When HfO (Fm-3m) is calculated with a learned potential, on a structure that the potential relaxed and DFT didn't, the MLIP-relaxed volume (no DFT relaxation) is 11.58 A^3/atom, the E$_f$ (MLIP energy and geometry, not DFT-relaxed) is -2.248 eV atom⁻¹ and the MLIP energy above competing phases (MLIP-relaxed structure, no DFT relaxation) is 699 meV/atom. We ran r2SCAN meta-GGA on an interstitial beryllium atom (Be$_{i}$) in C$_2$Mn$_3$ (R$\bar{3}$c) and found that its Be–host binding energy for a single guest atom is -1.08 eV, its V(host + one Be atom) − V(host) is 3.6 Å^3 and its change in total magnetic moment of the cell on adding one Be atom is -1.4 μB. We ran r2SCAN+rVV10 on imiterite (Ag$_2$HgS$_2$) and found that its atomic volume is 20 A^3/atom. Experimentally, Ag2HgS2 (P21/c) has a volume of 20.34 Å³/atom (diffraction). When Rb$_2$O$_2$ (rubidium peroxide) (Immm) (spin polarization neglected) is calculated with r2SCAN+U, the calculated electronic band gap is 2.3 eV.